## NbMoCo4 [P-3m1]
DFT (PBEsol) results
volume: 12 Å³ per atom

## monoclinic La2AgGa10 [C2/m]
DFT (PBEsol) results
remark: doubtful: it relaxed to a cell whose proportions differ from the given one's by over 8%
volume: 20 Å³ per atom

## rhombohedral In8GaSn6 [R-3]
PET-OMAD-S (machine-learned potential) results
volume: 26 Å³ per atom

## tetragonal TaNbCr4 [I-4m2]
PET-OMat-S (machine-learned potential) results
volume: 14 Å³ per atom

## NiAgCu4 [P-3m1]
SevenNet-l3i5 (machine-learned potential) results
volume: 13 Å³ per atom

## NbCoP [Pnma]
DFT (PBEsol) results
volume: 12 Å³ per atom

## monoclinic Ba3In2AsP3 [Cm]
SevenNet-0 (machine-learned potential) results
volume: 31 Å³ per atom

## Fe7Ni2 [P-3m1]
DFT (PBEsol) results
volume: 11 Å³ per atom

## monoclinic GaAl4PAs4 [Cm]
r2SCAN meta-GGA results
volume: 22 Å³ per atom

## monoclinic SnGe2SiTe4S4 [P2]
DFT (PBEsol) results
volume: 29 Å³ per atom

## trigonal NaLiTa2S4 [P-3m1]
DFT (PBEsol) results
volume: 16 Å³ per atom

## zinc-blende magnesium monosulfide
DFT (PBEsol) results
volume: 23 Å³ per atom
experiment: MgS (Fm-3m): volume 17.61 Å³/atom (diffraction)